DFT results

Crystal, Symmetry, Theory, Result, measured
Sr2Nb2O7, Cmc21, RPBE, lattice constant a 3.977 Å; lattice constant b 27.616 Å; lattice constant c 5.935 Å, "a = 3.933, b = 26.726, c = 5.683 Å (diffraction, on the paper's own axes)"
Ba₂GdInTe₅, No. 36, rVV10, lattice constant a 4.616 Å; lattice constant b 20.457 Å; lattice constant c 14.308 Å, "a = 4.501, b = 20.064, c = 14.078 Å (153 K, diffraction, on the paper's own axes)"
NaIn(TeO3)2, Pbca, r²SCAN, lattice constant a 8.314 Å; lattice constant b 13.644 Å; lattice constant c 10.667 Å, "a = 8.265, b = 13.568, c = 10.673 Å (298 K, diffraction, on the paper's own axes)"
molybdenum oxydichloride, No. 12, r2SCAN+D4, lattice constant a 13.010 Å; lattice constant b 3.757 Å; lattice constant c 6.527 Å; cell angle β 105.42 degrees, "a = 12.721, b = 3.755, c = 6.524 Å (monoclinic NbOCl2-type layered, on the paper's own axes)"
C54 titanium disilicide, -, PBE, lattice constant a 4.805 Å; lattice constant b 8.271 Å; lattice constant c 8.562 Å, "a = 4.8, b = 8.27, c = 8.55 Å (quoted from Rosenkranz and Frommeyer, on the paper's own axes)"
Re₂C, No. 194, RPBE, lattice constant a 2.868 Å; lattice constant c 9.929 Å, "a = 2.842, c = 9.858 Å (powder XRD)"
Pd2HfGa, Fm-3m, HSE06+D3, lattice constant a 6.290 Å, -
Tl₆SI₄, No. 128, r2SCAN-L, lattice constant a 9.380 Å; lattice constant c 9.840 Å, "a = 9.176, c = 9.588 Å (293 K, diffraction)"